- tetragonal Fe2B (I4/mcm, no. 140): optB86b-vdW N(E) within ~0.4 eV of EF 0.885 states/eV per atom, spin polarisation near the Fermi level -7.52 %, maximum atom-resolved spin moment 1.705 Bohr magnetons [expt.: ordered moment 1.9 μB (tetragonal CuAl2-type, for Fe)]
- trigonal ordered Hf1.5Zr0.5N (P-3m1, no. 164), Mo_Zr, 1 out of 6: r2SCAN N(E) within ~0.4 eV of EF 0.580 states/eV per atom
- monoclinic magnesium nickel phosphide Mg3Ni4P4 (C2/m, no. 12): PBEsol N(E) within ~0.4 eV of EF 0.418 states/eV per atom
- tetragonal Mg7Sc intermetallic (I4/mmm, no. 139), neutral Mg_Sc, 72-atom host supercell: r2SCAN N(E) within ~0.4 eV of EF 0.504 states/eV per atom
- delafossite PtCoO2, Cu_Pt, 1 out of 7: r2SCAN (remark: doubtful: the average over energy may be far from the value at the Fermi level itself, and can even change the other way) N(E) within ~0.4 eV of EF 0.143 states/eV per atom
- NbPt2 (Immm): r2SCAN N(E) within ~0.4 eV of EF 0.529 states/eV per atom
- Ag3Sb (P63/mmc): r²SCAN+rVV10 N(E) within ~0.4 eV of EF 0.256 states/eV per atom
- rhombohedral Pt2CuIn4 intermetallic (R-3m, no. 166), Pd_Pt, 1 out of 8: PBEsol N(E) within ~0.4 eV of EF 0.438 states/eV per atom
- cubic perovskite BaMoO3 (Pm-3m, no. 221), Te_Mo, with 25% tellurium: r²SCAN+D3(BJ)+SOC (remark: doubtful: the cell's symmetry or starting geometry may have kept it from a lower structure) N(E) within ~0.4 eV of EF 0.354 states/eV per atom
- Rh4ZnGe2 (P4/mmm), Li substituting for Zn, 1 in 4: HSE06 N(E) within ~0.4 eV of EF 0.288 states/eV per atom
- hexagonal VCo3 intermetallic (P6_3/mmc, no. 194): PBEsol N(E) within ~0.4 eV of EF 1.020 states/eV per atom
- hexagonal ZrAgAl intermetallic (P6_3/mmc, no. 194): SCAN+rVV10 N(E) within ~0.4 eV of EF 0.711 states/eV per atom
- orthorhombic Fe4PtPd3 intermetallic (Cmmm, no. 65), neutral Pd_Fe, 32-atom host supercell: PBEsol N(E) within ~0.4 eV of EF 0.767 states/eV per atom, spin polarisation near the Fermi level -49.67 %, net spin magnetization integrated over the cell 49.8 Bohr magnetons, maximum atom-resolved spin moment 2.999 Bohr magnetons
- monoclinic Hf4CN3 (C2/m, no. 12): r2SCAN N(E) within ~0.4 eV of EF 0.255 states/eV per atom
- monoclinic Ti4CrCN4 (C2/m, no. 12): HSE06 (remark: not the ground state) N(E) within ~0.4 eV of EF 0.259 states/eV per atom, spin polarisation near the Fermi level -3.79 %, maximum atom-resolved spin moment 2.450 Bohr magnetons
- monoclinic Sr4Mg2In6Al7Cd (C2, no. 5), close dopant pair: optB88-vdW N(E) within ~0.4 eV of EF 0.281 states/eV per atom
- Au5SiSb (P4/mmm), Pt substituting for Au (12-fold site), 1 in 20: r²SCAN+SOC N(E) within ~0.4 eV of EF 0.275 states/eV per atom
- cubic rhodium indium selenide Rh4InSe8 (F-43m, no. 216): PBEsol N(E) within ~0.4 eV of EF 0.540 states/eV per atom
- Hf2ZrSnSe8 (P2/m), P substituting for Se (site 2 of 4), 1 in 16: HSE06+D3(BJ) N(E) within ~0.4 eV of EF 0.242 states/eV per atom
- TaMoN (P4/nmm), Se substituting for N, 1 in 8: PBEsol N(E) within ~0.4 eV of EF 0.290 states/eV per atom
- Mn4FeNi15 (P4/mmm), Co substituting for Ni (site 4 of 6), 6.67% Co: r2SCAN N(E) within ~0.4 eV of EF 0.578 states/eV per atom, spin polarisation near the Fermi level -38.83 %, net spin magnetization integrated over the cell 28.8 Bohr magnetons, maximum atom-resolved spin moment 3.644 Bohr magnetons
- In3Al3N4As2 (Cm), neutral In vacancy (site 1 of 3), 36-atom cell: r2SCAN N(E) within ~0.4 eV of EF 0.139 states/eV per atom
- hexagonal Ru2IrCo intermetallic (P-6m2, no. 187): HSE03 N(E) within ~0.4 eV of EF 0.748 states/eV per atom, maximum atom-resolved spin moment 2.173 Bohr magnetons
- In5Se8 (I-4m2): HSE06 N(E) within ~0.4 eV of EF 0.476 states/eV per atom